formula, space group, functional, remark, V/N [Å³ per atom], observed
Mg2Sc2Co, I4/mmm, DFT (r2SCAN), doubtful, 20.2, -
AgNb2F12, "P-1, no. 2", rVV10, -, 14.6, -
SnO2, "Fd-3m, no. 227", DFT (r2SCAN), -, 14.9, SnO2 (P42/mnm): volume 11.92 Å³/atom (diffraction)
Ag3ZnCu2Y6, "I4mm, no. 107", PET-OMAD-S (machine-learned potential), -, 21.8, -
TaRb3S2Se2, "Fmm2, no. 42", LAK, -, 35.0, -
TiIrNi2Ge2, P4mm, hybrid DFT (HSE06), -, 13.4, -
Nb3MoCo4Si4, Pm, DFT (PBEsol), -, 12.8, -
GaAlZr10Hf2Sb4, "Imm2, no. 44", DFT (PBEsol), -, 21.3, -
Ni2PtFe6, "C2/m, no. 12", PET-OMat-S (machine-learned potential), -, 12.1, -
WLiNaO4, "R3, no. 146", MACE-MPA-0 (machine-learned potential), -, 16.7, -
NiNb, "P4/mmm, no. 123", DFT (PBEsol), -, 13.8, -
Mn2CoS4, "C2/m, no. 12", PET-OMat-S (machine-learned potential), not the ground state, 14.0, -
LiRbTe, "P4/nmm, no. 129", DFT (LDA), -, 29.7, -
NiKCs3O4, "Cm, no. 8", PET-OMat-S (machine-learned potential), -, 24.6, -
PdVTi2, "Ama2, no. 40", PET-OMAD-S (machine-learned potential), -, 14.8, -
NiPt7Al4, Pm, DFT (PBEsol), -, 14.1, -